We ran rigid-ion Morse (force field) on SrZrSi2O7 [C2] (+2% biaxial strain in the (001) plane, other dimensions held) and found that its strain energy is 10.30 meV per atom and its mean in-plane stress σ∥ (positive = tensile) is 6.086 GPa.

When Ba2Br6KTl [R3, no. 146] is calculated with PET-OMat-S (machine-learned potential), the volume per atom is 44.5 A^3/atom.

When AgAu2Mg2Sc2Zn [P-4m2, no. 115] is calculated with HSE06 hybrid DFT, the E_form is -0.54 eV atom⁻¹.

We ran HSEsol on L12 FePd3 [Pm-3m, no. 221] and found that its N(E) within ~0.2 eV of EF is 0.321 states/eV per atom, its spin polarization around the Fermi energy is -52.28 % and its largest on-site spin moment is 3.820 Bohr magnetons. Measurements on it find an ordered moment of 3 μB (for Fe, a preliminary value, reduced to 0 K, by neutron diffraction, on an ordered as-cast sample).